r²SCAN predicts that NiCo₃Nb₂ [P6₃/mmc, hexagonal] has a mean atomic volume of 13.0 A^3/atom.
r2SCAN+rVV10 gives β-BiI a mean atomic volume of 40.5 A^3/atom. As measured, it has a volume of 39.78 Å³/atom (diffraction).
r²SCAN gives TaIrB4 [Pmma] a mean atomic volume of 9.6 A^3/atom.
r²SCAN predicts that Sr₂SiS₄ [P2₁/m, monoclinic] has a mean atomic volume of 24.6 A^3/atom.
r²SCAN predicts that Ir₂SrS₄ [Fd3̄m, cubic] has a mean atomic volume of 21.4 A^3/atom.
r²SCAN gives Tc₂Ca [P6₃/mmc, hexagonal] a mean atomic volume of 18.2 A^3/atom.
r²SCAN predicts that Cr₃KAs₃ [P2₁/m, monoclinic] (without spin polarization) has a mean atomic volume of 21.2 A^3/atom.
r2SCAN+rVV10 gives ThBaI₆ [P3̄1c, trigonal] a mean atomic volume of 48.6 A^3/atom.
r²SCAN gives Cu₂Sr₁₀S₇ [P3̄m1, trigonal] (without spin polarization) a mean atomic volume of 29.9 A^3/atom.
r²SCAN predicts that CrLi₄N₃ [Cmce, orthorhombic] has a mean atomic volume of 9.4 A^3/atom.
r²SCAN gives OsRhLi₄O₆ [C2, monoclinic] a mean atomic volume of 9.0 A^3/atom.
r2SCAN+rVV10 gives Ag2AuCl4 [Cmmm] a mean atomic volume of 22.6 A^3/atom.